At the DFT-r2SCAN level, Pd3Zn2Al (#65) (remark: without LO-TO splitting) shows a top optical phonon of 292 cm⁻¹.

At the DFT-HSE06 level, Ba2IrO4 (#139) (-1.5% [110] uniaxial strain, lateral dimensions fixed) (remark: without LO-TO splitting) shows a top optical phonon of 627 cm⁻¹.

At the DFT-PBEsol level, Ga2Al3P5 (I-4m2) (remark: without LO-TO splitting) shows a top optical phonon of 467 cm⁻¹.

At the SevenNet-l3i5 (machine-learned potential) level, Ru8Ga (#139) (remark: without LO-TO splitting) shows a top optical phonon of 222 cm⁻¹.

According to DFT-PBEsol, LaMoN2 (P4/mmm) (remark: without LO-TO splitting) has a top optical phonon of 575 cm⁻¹.

According to DFT-PBEsol, Au2ZnGa2 (#164) (remark: without LO-TO splitting) has a top optical phonon of 204 cm⁻¹.

According to DFT-PBEsol, Sr2La2O2S3 (#12) (remark: without LO-TO splitting) has a top optical phonon of 524 cm⁻¹.

According to HSE12s+SOC, LiNi2Si (#225) (remark: without LO-TO splitting) has a top optical phonon of 518 cm⁻¹.

According to DFT-r2SCAN, AgZn2AlTe4 (#121) (remark: without LO-TO splitting) has a top optical phonon of 311 cm⁻¹.

At the GFN1-xTB (tight binding) level, GeBi2Se4 (R-3m) (at 1 GPa) (remark: without LO-TO splitting) shows a top optical phonon of 213 cm⁻¹.

According to DFT-PBEsol, NbMo3 (#71) (at 8 GPa) (remark: without LO-TO splitting) has a top optical phonon of 284 cm⁻¹.

At the DFT-r2SCAN level, MgPbF6 (R-3) (remark: without LO-TO splitting) shows a top optical phonon of 566 cm⁻¹.

According to PET-MAD-S 1.6 (machine-learned potential), HfRuTi2N2 (#6) (remark: without LO-TO splitting) has a top optical phonon of 592 cm⁻¹.

At the DFT-r2SCAN level, In6NP2As3 (#156) (-2% isotropic strain within the (0001) plane) (remark: without LO-TO splitting) shows a top optical phonon of 503 cm⁻¹.

At the DFT-r2SCAN level, BaLuO6I (#149) (biaxially strained by +3% in the (0001) plane, cell otherwise fixed) (remark: without LO-TO splitting) shows a top optical phonon of 660 cm⁻¹.

According to DFT-r2SCAN, BaZrO3 (#65) (remark: without LO-TO splitting) has a top optical phonon of 678 cm⁻¹. In the lab, BaZrO3 (cubic perovskite, Pm-3m) shows a highest zone-centre phonon of 516 cm⁻¹ (single crystal, infrared reflectivity with Kramers-Kronig analysis).